[PET-OMat-S (machine-learned potential)] ordered InAs₀.₅Sb₀.₅ (P3m1, No. 156), (112̄0)-oriented surface, 4.5 Å film: E_surf = 0.29 J m⁻²
[DFT (LDA)] HfWTi₂O₈ (Pm, No. 6), tantalum substitutional on titanium (Ta_Ti) (site 1 of 2), 1 in 8 (remark: doubtful: it includes the strain energy of another functional's geometry): substitution energy E_sub = 0.97 eV
[SevenNet-0 (machine-learned potential)] LiBiI₄ (Imma, No. 74), (110)-oriented surface, 12.5 Å film: E_surf = 0.05 J m⁻²
[DFT-PBEsol] Hf3Sb (P63/mmc), (0001) surface, 10.3 Å film: electronic density of states near the Fermi level (within about 0.2 eV) = 0.756 states/eV per atom
[DFT-PBE] Ba2TiTaO6 (P4/mmm), neutral O vacancy (next to 1 Ta and 1 Ti), 30-atom cell: average outward relaxation of the first-neighbor shell around the defect = 0.038 Å, maximum host-atom displacement Δr_max = 0.044 Å
[PET-OMat-S (machine-learned potential)] Y₂PtZn (P4/mmm, No. 123), (110)-oriented surface, 5.0 Å film: E_surf = 0.91 J m⁻²
[DFT-PBEsol] LiPdAgIn (F-43m), (110) surface, 9.0 Å film: mean nearest-neighbour distance = 2.703 Å, slab thickness between the outermost nuclei = 7.019 Å, closest atom–atom distance = 2.674 Å
[DFT-PBE] CaBr₂, film with its surfaces parallel to the (001) planes, about 11 Å thick, with Sn for the outermost Ca: theoretical bandgap = 2.93 eV
[DFT-PBEsol] WMo2S3Se3, sheet (remark: doubtful): CBM depth below vacuum = 3.99 eV
[DFT-PBE] ZrMoTi₆S₁₆ (Immm, No. 71): average distance between Mo and its 6 nearest neighbours = 2.419 Å
[DFT-PBE] PdNiGeSi (Pmm2, No. 25): electronic density of states near the Fermi level (within about 0.2 eV) = 0.294 states/eV per atom, mean Fermi velocity ⟨vF⟩ = 6.229 10⁵ m/s
[r2SCAN+D3(BJ)] ordered Zr₀.₅Ti₀.₅H (Pmmm, No. 47), neutral missing zirconium atom (v_Zr), 32-atom cell, from the pure elements: formation enthalpy = 2.77 eV
[DFT-r2SCAN] TiMoSi₂ (Pmn2₁, No. 31), (100)-oriented surface, 4.0 Å film: electronic density of states near the Fermi level (within about 0.2 eV) = 0.768 states/eV per atom
[DFT-PBE] BiCuSeO (P4/nmm, No. 129), (100)-oriented surface, 7.9 Å film: E_surf = 0.35 J m⁻²
[DFT-PBE] LiBeAs, film with its surfaces parallel to the (100) planes, about 9 Å thick (on the ordered crystal's own axes), with Zn for the outermost Li: electronic density of states near the Fermi level (within about 0.2 eV) = 0.156 states/eV per atom
[PET-OMAD-S (machine-learned potential)] ordered Cd₀.₈Zn₀.₂S₀.₆Se₀.₄ (Imm2, No. 44): ΔHf = -0.63 eV atom⁻¹
[PBE+D3(BJ)] Cd₃SSe₂ (P3̄m1, No. 164), neutral selenium-on-sulfur antisite defect (Se_S), 24-atom cell, from the pure elements (remark: doubtful: it includes the strain energy of another functional's geometry): formation enthalpy = 0.37 eV
[DFT-PBE] ordered Mg₀.₅Zn₀.₅O (Pmn2₁, No. 31): ΔHf = -2.05 eV atom⁻¹
[DFT (LDA)] beta-GaS (P63/mmc): theoretical lowest direct band-gap energy E_dir = 1.513 eV [expt.: smallest direct gap 3.05 eV (hexagonal)]
[DFT (LDA)] MoReSn₂S₈ (Pmm2, No. 25): electronic density of states near the Fermi level (within about 0.4 eV) = 0.340 states/eV per atom
[DFT-PBE] ordered ZnS₀.₅Se₀.₅ (P6₃mc, No. 186), (101̄0)-oriented surface, 3.4 Å film: E_surf = 0.25 J m⁻²
[SevenNet-l3i5+D3(BJ) (machine-learned potential)] ordered In₀.₅Ga₀.₅S₀.₂₅Te₀.₇₅ (P3m1, No. 156): elastic stiffness constant C44 = 7.04 GPa, Poisson's ratio (Hill) = 0.337
[DFT-PBEsol] Li₂NbOsO₆ (R3̄, No. 148): electronic density of states near the Fermi level (within about 0.4 eV) = 0.433 states/eV per atom, degree of spin polarisation around EF = 17.89 %, largest atomic spin magnetic moment = 0.933 Bohr magnetons
[PET-OMat-S (machine-learned potential)] CdHgZnSe₃ (P3m1, No. 156): ΔHf = -0.48 eV atom⁻¹
[SevenNet-l3i5+D3(BJ) (machine-learned potential)] RbAuO₂ (Cmcm, No. 63), (100)-oriented surface, 11.8 Å film: E_surf = 0.32 J m⁻²
[DFT-PBEsol] TiHfCN (P4/mmm, No. 123), (110)-oriented surface, 4.4 Å film: work function Φ = 2.77 eV
[rigid-ion Morse (force field)] NiO (Fm-3m), (001) surface, 12.3 Å film: E_surf = 1.11 J m⁻²
[HSE06@PBE] ferroelectric LiNbO₃ (R3c, No. 161), (112̄0)-oriented surface, 7.7 Å film: theoretical bandgap = 4.59 eV [expt.: bulk LiNbO3 (ferroelectric, R3c): optical gap 3.78 eV (direct, optical absorption)]
[PET-OMat-S (machine-learned potential)] Ru₂PtNi₂Al₅ (P4/mmm, No. 123): minimum optical phonon frequency ω_min at the Γ point (imaginary modes negative) = 64.73 cm⁻¹
[DFT-r2SCAN] Te (Pm3̄m, No. 221): mean atomic volume = 32.5 Å3/atom [expt.: Te (P3121): volume 33.94 Å³/atom (diffraction)]
[DFT-r2SCAN] rutile GeO₂ (P4₂/mnm, No. 136): theoretical largest energy gap near the Fermi level = 2.401 eV, theoretical ε(lowest unoccupied) − ε(highest occupied) = 2.401 eV [expt.: band gap 4.68 eV (rutile, 10 K, optical absorption)]
[WC] rutile NiF₂, (001)-oriented surface, 4.6 Å film (remark: doubtful): E_surf = 1.02 J m⁻²